Calculated properties

Sr2CeHfAs4 [P2/m] by r2SCAN+rVV10 => cell volume per atom 26.3 Å3/atom
tetragonal WPt2Au [P4/mmm] by r2SCAN => cell volume per atom 15.9 Å3/atom
orthorhombic Pd2PtB [Pmmn] by r2SCAN => cell volume per atom 13.3 Å3/atom
Ca2RuGaN [P4/mmm] by r2SCAN => cell volume per atom 18.6 Å3/atom
monoclinic SrLaAgS3 [C2/m] by r2SCAN+rVV10 => cell volume per atom 24.8 Å3/atom
hexagonal Rb5NaBi2 [P63/mmc] by r2SCAN+rVV10 => cell volume per atom 49.9 Å3/atom
Sc3PdGa [Cmcm] by r2SCAN => cell volume per atom 19.7 Å3/atom
rhombohedral Ca3Ni8Ga [R3m] by r2SCAN => cell volume per atom 14.2 Å3/atom
tetragonal ScMo [P4/nmm] by r2SCAN => cell volume per atom 19.6 Å3/atom
monoclinic Ba2Ca2Bi3 [C2/m] by r2SCAN+rVV10 => cell volume per atom 40.2 Å3/atom
hexagonal YbCu5 by r2SCAN => cell volume per atom 14.5 Å3/atom; vs observed: volume = 14.85 Å³/atom (diffraction)
rhombohedral Zr2Mo3Co [R-3m] by r2SCAN => cell volume per atom 17.2 Å3/atom
C15H17N3OS [P-1] by r2SCAN+rVV10 => cell volume per atom 9.2 Å3/atom
tetragonal Y5IrCu4 [P4/mmm] by r2SCAN => cell volume per atom 20.7 Å3/atom
monoclinic La4AuBr5 [C2/m] by r2SCAN+rVV10 => cell volume per atom 33.4 Å3/atom
hexagonal Mg4Rh2GaSi [P-6m2] by r2SCAN => cell volume per atom 17.1 Å3/atom